Calculated properties

We ran SevenNet-0 (machine-learned potential) on MgCu4P2 (R-3m) and found that its volume is 13.8 Å³/atom.

When PtTe2 (Pa-3) is calculated with PET-MAD-S 1.6 (machine-learned potential), the volume is 24.9 Å³/atom. In the lab, PtTe2 (P-3m1) shows a volume of 24.43 Å³/atom (diffraction).

We ran MACE-MPA-0 (machine-learned potential) on HfMoN7Nb5 (#107) and found that its volume is 11.1 Å³/atom.

We ran PET-MAD-S 1.6 (machine-learned potential) on Al3Mg2Rh (#166) (pressurized to 5 GPa) and found that its volume is 15.8 Å³/atom.